Calculations on lithium osmium oxide (Li₃OsO₄) (Cmmm, no. 65) with r2SCAN yield a ΔEf of -1.74 eV/atom.

With r2SCANh, we obtain for strontium magnesium platinum phosphide (Sr₇Mg₁₆PtP₁₆) (Cm, no. 8) an average volume per atom of 23.1 Å³/atom.

Calculations on the (110) surface of tantalum niobium boride (TaNb₂B₄) (Immm, no. 71) with r2SCAN yield a surface energy per unit area of 2.90 J/m².

Calculations on the (10-11) surface of rubidium magnesium chloride (Rb₄MgCl₆) (R-3c, no. 167) with r2SCAN+rVV10 yield a surface energy per unit area of 0.32 J/m².

Experimentally, V5S4 (I4/m) has a volume of 14.47 Å³/atom (diffraction). Calculations on vanadium sulfide (V₅S₄) (I4/m, no. 87) with PBEsol yield an average volume per atom of 13.6 Å³/atom.

Calculations on the (111) surface of yttrium scandium oxide (YSc₃O₆) (Ia-3, no. 206) with r2SCAN+rVV10 yield an ionisation potential from a semi-local functional of 6.47 eV and an electron affinity χ from a semilocal functional of 2.30 eV.

With r2SCAN, we obtain for SrMg9Al3 (C2/m) a B0 of 44 GPa.

Calculations on intermetallic Fe₅Pd₇ (P4/mmm, no. 123) (elements: metals) with r2SCAN yield a minimum anti-site pair energy of 0.17 eV.

With r2SCAN, we obtain for the (001) surface of Y(TeO3)F (P21/m) a surface energy per unit area of 0.63 J/m².

In the lab, CaO2 (I4/mmm) shows a density of 3.23 g/cm³. Calculations on calcium oxide (CaO₂) (C2/c, no. 15) with r2SCAN0 yield a calculated smallest direct gap of 6.86 eV and a mass density of 3.25 g cm⁻³.

Calculations on Ba₃SiS₅ (Pnma, no. 62) with r2SCAN yield a clamped-ion permittivity ε∞ computed with the r2SCAN functional of 4.79.

Calculations on CaCu2Si2 (I4/mmm) with r2SCAN+rVV10 yield a mass density of 4.66 g cm⁻³, a signed distance to the hull of all other phases (positive above) of -35 meV/atom, a cohesion energy of 4.46 eV/atom and an electronic density of states at the Fermi level N(EF) of 0.29 per eV per atom.

With a search for surface states (r2SCAN), we obtain for anglesite (PbSO4) (Pnma) (face: (1 0 1), atoms: as cut) a calculated part of the energy gap Eg taken up by surface states of 2.07 eV, a calculated extent of occupied surface states into the band gap of 0.32 eV and a calculated extension of empty surface states into the gap from the conduction band edge of 1.75 eV.

When W (Im-3m) is measured, the mean surface energy is 2.8 J/m² (crystal-vapor). With r2SCAN, we obtain for the (211) surface of beta-W a surface energy per unit area of 3.81 J/m².

Calculations on beta-CoSn₃ with r2SCAN yield a ΔEf of 0.09 eV/atom.

Calculations on Zr2CoAl3 (R-3m) with r2SCAN yield a ΔEf of -0.55 eV/atom.